When α-Ge (under 1.5 GPa) is calculated with GFN1-xTB (tight binding), the bulk modulus K is 78 GPa. In experiments on Ge (diamond, Fd-3m) at ambient pressure, the bulk modulus is 75 GPa (single crystal, adiabatic). We ran MACE-MPA-0 (machine-learned potential) on cubic Ba3PbS4 (Pm-3m) and found that its bulk modulus K is 43 GPa. When hexagonal BN (P-6m2) is calculated with GFN1-xTB (tight binding), the bulk modulus K is 125 GPa. In experiments on BN (zinc blende, F-43m), the bulk modulus is 400 GPa (Brillouin scattering). We ran DFT (LDA) on rhombohedral MgZnO2 (R-3m) and found that its bulk modulus K is 192 GPa.